According to r2SCAN meta-GGA, the (1 0 1) face of Tl24Hg7BeBr40 in I-4m2 (remark: perhaps lowered by a distortion) has a specific surface energy of 0.15 J m⁻².

According to r2SCAN+rVV10, AgAuTe4 in P2/c has a computed VBM–CBM gap of 0.00 eV. When AgAuTe4 (P2/c) is measured, the band gap is 0 eV (metallic, no gap).

According to HSE06 hybrid DFT, Sr2Ti2O5Cl2 in I4/mmm has a computed VBM–CBM gap of 3.51 eV.

At the r2SCAN meta-GGA level, the (0001) surface of Ba2Sr(AsO4)2 in R-3m shows an ionization potential (IP) of 4.49 eV.

According to r2SCAN meta-GGA, Dy3Sc2S7 in C2/m (remark: 4f moments left out) has a net magnetization of 0.00 μ_B/atom.

According to r2SCAN, of the electrons alone, at long wavelengths, Cs2Te4O9 in I-42d has a Δn of 0.003 and a refractive index of 1.969.

According to r2SCAN meta-GGA, YInSe3 in R3m has an ε∞ (r2SCAN) of 6.93.

At the r2SCAN meta-GGA level, the (0 0 1) face of BaMn2P2 in I4/mmm shows a specific surface energy of 0.70 J m⁻².

At the r2SCAN+rVV10 level, the (1 1 1) face of vacancy-ordered double perovskite Rb2PdBr6 shows an adsorption energy of CO calculated with this run's functional of -0.196 eV and an internal bond length r of CO(ads) of 1.125 angstrom.

According to r2SCAN meta-GGA, the (11-22) face of AlB2-type NbB2 has a specific surface energy of 2.02 J m⁻².

According to RPBE, the (0 0 1) face of Hf5Ru3 in P4/mmm (remark: on the second side of (001), C next to Hf and Ru, O to Hf) has a RPBE energy barrier for CO dissociation from the molecularly adsorbed state of 0.14 eV and a CO dissociation TS energy (RPBE) of -3.25 eV.

According to r2SCAN meta-GGA, Ga2Zr5N3 in R-3m has a net magnetization of 0.00 μ_B/atom.

According to r2SCAN meta-GGA, SnGeO4 in P-421m has a Wulff-averaged surface energy of 1.19 J m⁻², a proportion of the equilibrium particle surface occupied by the dominant facet type of 58 %, a flatness of the Wulff construction of 1, an elongation of the Wulff shape of 1.209, a particle sphericity from the Wulff construction of 0.92 and an energy of formation of a 5 nm nanocrystal of -1.699 eV/atom.

At the r2SCAN meta-GGA level, the (001) surface of Zr2Rh in I4/mmm (slab: large) shows a H adsorption energy (r2SCAN) of -1.292 eV.

At the r2SCAN+U level, RbVMo2O8 in P-3m1 shows an O vacancy formation energy E_vac at the surface of 4.03 eV.

At the r2SCAN meta-GGA level, the (1 1 0) face of marcasite RuP2 shows a specific surface energy of 2.01 J m⁻².